Calculated properties

With hybrid DFT (HSE06), we obtain for two-layer pseudowollastonite (monocalcium silicate) a computed bandgap of 6.6 eV.

With DFT-PBEsol, we obtain for Br2 Cs1 Tl1 (R$\bar{3}$m) a computed bandgap of 3.0 eV.

Calculations on Bi1 Na1 Sr1 Zn1 (F$\bar{4}$3m) with hybrid DFT (HSE06) yield a computed bandgap of 0.4 eV.

With hybrid DFT (HSE06), we obtain for Al1 Pd3 (Immm) a computed bandgap of 0.0 eV.

Experimentally, MgTe (F-43m) has a band gap of 3.5 eV (quoted in the Experimental column of Table 1). With SCAN, we obtain for MgTe (magnesium telluride) (F$\bar{4}$3m) a computed bandgap of 3.1 eV.

Measurements on unstrained Se (hexagonal selenium, P3121) find a band gap of 1.8 eV (quoted experimental value). Calculations on trigonal elemental selenium (ε$_{biax}$ = +4.5% in the (0001) plane, all other strains zero) with rev-vdW-DF2 yield a computed bandgap of 0.6 eV.

In experiments on unstrained NaBr (NaCl structure, Fm-3m), the band gap is 7.5 eV (approximate value). With r²SCANh, we obtain for B1 sodium bromide (shear strain of +1.12% between the [110] and [001] directions) a computed bandgap of 5.7 eV.

With DFT-PBEsol, we obtain for C1 Si5 Sn2 (Cmm2) a computed bandgap of 0.0 eV.